Stillinger-Weber (force field) run on tetragonal HgS3Zn2 (I-4m2, #119) (remark: without LO-TO splitting) finished: highest zone-center phonon = 453 cm⁻¹
PET-OMAD-S (machine-learned potential) run on LiYS2 (R-3m) (remark: without LO-TO splitting) finished: highest zone-center phonon = 304 cm⁻¹
PBEsol run on Ca3PCl3 (Pm-3m) (remark: without LO-TO splitting) finished: highest zone-center phonon = 277 cm⁻¹
PBEsol run on CaNi2P2 (I4/mmm) (remark: without LO-TO splitting) finished: highest zone-center phonon = 380 cm⁻¹
PET-OMAD-S (machine-learned potential) run on full-Heusler HfNi2Sn (Fm-3m, #225) (remark: without LO-TO splitting) finished: highest zone-center phonon = 173 cm⁻¹
PBEsol run on Ga (Cmce) (remark: without LO-TO splitting) finished: highest zone-center phonon = 236 cm⁻¹; vs expt.: highest zone-centre phonon = 246 cm⁻¹ (Raman scattering)
PBEsol run on white tin (Sn), biaxially strained by +1.5% in the (001) plane (remark: without LO-TO splitting) finished: highest zone-center phonon = 121 cm⁻¹; vs expt.: unstrained Sn (beta-Sn, body-centred tetragonal, I41/amd): highest zone-centre phonon = 125.1 cm⁻¹ (300 K, Raman scattering)
PET-OMAD-S (machine-learned potential) run on tetragonal AsGa3N2 (I-4m2, #119) (remark: without LO-TO splitting) finished: highest zone-center phonon = 552 cm⁻¹
PBEsol run on cubic CaF2, biaxially strained by -1% in the (001) plane (remark: without LO-TO splitting) finished: highest zone-center phonon = 332 cm⁻¹; vs expt.: unstrained CaF2 (fluorite, Fm-3m): highest zone-centre phonon = 323 cm⁻¹ (single crystal, 300 K, Raman spectroscopy)
PBEsol run on rutile GeO2 (P4_2/mnm, #136), biaxially strained by -1.2% in the (001) plane (remark: without LO-TO splitting) finished: highest zone-center phonon = 840 cm⁻¹; vs expt.: unstrained GeO2 (rutile-type, P42/mnm): highest zone-centre phonon = 873 cm⁻¹ (300 K, micro-Raman spectroscopy)
PBE run on trigonal BeSe2Zn (P3m1, #156) (remark: without LO-TO splitting) finished: highest zone-center phonon = 492 cm⁻¹
PBEsol run on rhombohedral KLaO2 (R-3m, #166) (remark: without LO-TO splitting) finished: highest zone-center phonon = 413 cm⁻¹
PET-OMAD-S (machine-learned potential) run on B2 LuMg (Pm-3m) (remark: without LO-TO splitting) finished: highest zone-center phonon = 224 cm⁻¹
PBEsol run on tetragonal AlN3Sc2 (I4/mmm, #139) (remark: without LO-TO splitting) finished: highest zone-center phonon = 710 cm⁻¹
GFN1-xTB (tight binding) run on orthorhombic N4NbTi3 (Cmmm, #65) (remark: without LO-TO splitting) finished: highest zone-center phonon = 511 cm⁻¹
PET-OMat-S (machine-learned potential) run on trigonal C2NTaTi2 (P-3m1, #164) (remark: without LO-TO splitting) finished: highest zone-center phonon = 648 cm⁻¹